Task: estimate the r2SCAN result for In4SeS3 [Pm] (remark: doubtful: it relaxed to a cell whose proportions differ from the given one's by over 8%).
Answer: lowest ω_opt(Γ) (< 0 if imaginary) 40.68 cm⁻¹

Q: What does r2SCAN give for MnCo2 [P-3m1] (P = 5 GPa)?
A: The electronic DOS in a window of about ±0.2 eV centered on the Fermi energy is 1.455 states/eV per atom and the ⟨v_F⟩ is 3.041 10⁵ m/s.

Task: estimate the MACE-MPA-0 (machine-learned potential) result for Mn2Co4GaSi [R-3m].
Answer: formation energy from the elements -0.36 eV per atom

Q: What does LDA give for PtPdNi2 [R3m]?
A: The volume is 12.5 A^3/atom.

Task: estimate the PBE result for Y2ScInN4 [R3m] (-0.5% (11-20) biaxial strain).
Answer: volume 13.4 A^3/atom

Q: What does r2SCAN give for GeSi11 [Cm] (-1.6% (001) biaxial strain)?
A: The a-axis length is 14.11 angstrom, the lattice parameter b is 3.783 angstrom, the c-axis lattice parameter is 9.281 angstrom, the calculated density is 2.659 g/cm³, the mean nearest-neighbour distance is 2.334 angstrom and the shortest Si–neighbor distance in the first coordination shell is 2.327 angstrom.

Q: What does PBEsol give for CsCl-type RbCl?
A: The orientationally averaged electronic relative permittivity ε_r,∞ is 2.751, the n_∞ (orientational average) is 1.659 and the birefringence n_∥ − n_⊥ relative to the optic axis is 0.000.
Experiment gives RbCl (Fm-3m) an electronic permittivity of 2.18 (square of refractive index). Experiment gives RbCl (rocksalt, Fm-3m) a refractive index of 1.49 (single crystal).

Task: estimate the MACE-MPA-0 (machine-learned potential) result for Pb3ZrTi2O9 [Pmm2] (remark: doubtful: it relaxed to a cell whose proportions differ from the given one's by over 8%).
Answer: volume 14.8 A^3/atom

Q: What does r2SCAN give for Sn3C2Ge [P3m1] (remark: doubtful: it includes the strain energy of another functional's geometry)?
A: The formation energy from the elements is 0.72 eV per atom.

Q: What does GFN1-xTB (tight binding) give for W2MoVS8 [Pmm2] (+2% strain applied along the [001] axis)?
A: The volume is 16.8 A^3/atom.

Q: What does PET-OMAD-S+D3(BJ) (machine-learned potential) give for InGa3Se4 [Cm] (+0.75% strain applied along the [100] axis)?
A: The elastic strain energy is 0.194 meV/atom and the axial stress under uniaxial loading (tensile positive) is 0.337 GPa.

Q: What does PBE give for Pu2C3-type La2C3 (-0.5% strain applied along the [111] axis) (remark: doubtful: the cells may differ in a second way, such as a distortion that only some of them made, so their differences needn't come from the stated change)?
A: The volume is 17.2 A^3/atom.
When unstrained La2C3 (I-43d) is measured, the volume is 17.14 Å³/atom (diffraction).